First-principles data

ScMn2AlC (#123) by DFT (PBEsol) => volume per atom 12.6 Å³/atom
Zr2SO3 (Pmn21) by r2SCAN+D3(BJ)-ATM => volume per atom 12.0 Å³/atom
Sb2Se2Te (#160) by PET-MAD-S 1.6+D3(BJ) (machine-learned potential) => volume per atom 28.9 Å³/atom; vs lab value: volume 28.79 Å³/atom (diffraction)
alpha-Al2O3 by DFT (PBEsol) => volume per atom 8.6 Å³/atom; vs lab value: volume 8.50 Å³/atom (diffraction)
orthorhombic OsB2 (#59) by PET-OMAD-S (machine-learned potential) => volume per atom 9.0 Å³/atom; vs lab value: volume 9.18 Å³/atom (diffraction)
pyrite FeS2 (Pa-3) by PET-OMat-S (machine-learned potential) => volume per atom 13.0 Å³/atom; vs lab value: volume 13.25 Å³/atom (diffraction)
Bi8O8Te3Se (#12) by DFT (PBEsol) => volume per atom 19.5 Å³/atom
Sc2GaN3 (#164) by PET-OMAD-S (machine-learned potential) => volume per atom 10.6 Å³/atom
KNaSe (#216) by DFT (PBEsol) => volume per atom 31.7 Å³/atom; vs lab value: KNaSe (Pnma): volume 28.00 Å³/atom (diffraction)
ordered Al0.25Ga0.75Sb (#215) by PET-OMAD-S (machine-learned potential) => volume per atom 28.7 Å³/atom
Cd2AsPSe6 (#146) by optB88-vdW => volume per atom 25.5 Å³/atom
MgCdZn4O6 (#8) by DFT-LDA => volume per atom 12.2 Å³/atom